DFT results

At the MACE-MPA-0 (machine-learned potential) level, Rh2CuAl5 [Pm] shows an enthalpy of formation of -0.56 eV per atom.

At the PBEsol level, Zr2NbCo6Sn3 [Immm] (remark: without LO-TO splitting) shows a highest phonon wavenumber at q = 0 (without LO–TO splitting) of 232 cm^-1.

According to PBEsol, Rb4KH5 [R-3m] has a static relative permittivity of 8.4.

At the r²SCAN level, Cu2CdTiS4 [I-42m] (ε_[100] = -1%, uniaxial) shows a volume of 20.0 A^3/atom.

According to r²SCAN, RuPtNiSi3 [R3m] (remark: without LO-TO splitting) has a highest phonon wavenumber at q = 0 (without LO–TO splitting) of 403 cm^-1.

At the BEEF-vdW level, Mo2Ge [I4/mmm] shows a DOS within ~0.2 eV of E_F of 0.686 states/eV per atom, an average Fermi velocity of 4.330 10⁵ m/s, an orientationally averaged unscreened plasma frequency of 5.191 eV, an intraband plasma energy for polarisation parallel to the basal plane of 5.157 eV, a c-axis Drude plasma frequency of 5.258 eV and a ρ_0λ averaged over transport directions of 9.626 10⁻¹⁶ Ω m².

At the HSE06 level, Cu2SnSiAs4 [I-42m] shows a calculated electronic band gap of 0.00 eV.

According to PBE0, Pb2Cd2S3Te [Cm] (ε_[010] = +0.8%, uniaxial) (remark: doubtful: the step to a band edge, which was taken from another method's bands, may not hold here) has a calculated electronic band gap of 2.04 eV.

According to r²SCAN, BaPdGe3 [I4mm] (at 0.5 GPa) has a lattice parameter a of 4.579 Å, a length of lattice vector c of 10.33 Å, a calculated density of 7.076 g/cm^3, an average distance from each atom to its closest neighbor of 2.727 Å, a minimum first-shell distance around Ba of 3.416 Å and a maximum first-shell Ba–neighbour separation r_max of 3.654 Å. Measurements on BaPdGe3 (I4mm) at ambient pressure find a = 4.551 Å (single crystal, single-crystal X-ray diffraction).

At the PBEsol on HSE06 bands + spin-orbit coupling level, Sc2GaN3 [P-3m1] ((0001) in-plane biaxial strain of -1%) shows an orientation-averaged electron mobility at 300 K of 403.1 cm²/Vs, an electron mobility at 300 K averaged over directions in the strained plane of 413.9 cm²/Vs, an electron mobility perpendicular to the strained plane at 300 K of 381.5 cm²/Vs, a directionally averaged hole mobility at 300 K of 190.5 cm²/Vs, an average hole drift mobility in the plane of strain at 300 K of 94.89 cm²/Vs and a μ_h,⊥ (⊥ to strained plane, T = 300 K) of 381.8 cm²/Vs.

According to PET-OMAD-S (machine-learned potential), RbAgTe [P4/nmm] has a K_0 of 22 GPa.

According to HSE12, ZrTaAlC [P-3m1] has a DOS within ~0.2 eV of E_F of 0.243 states/eV per atom.